Calculated properties

Compound, measured, Functional, Mean atomic volume [Å3/atom]
tetragonal rutile tin dioxide, volume 11.92 Å³/atom (diffraction), PET-OMat-S (machine-learned potential), 12.6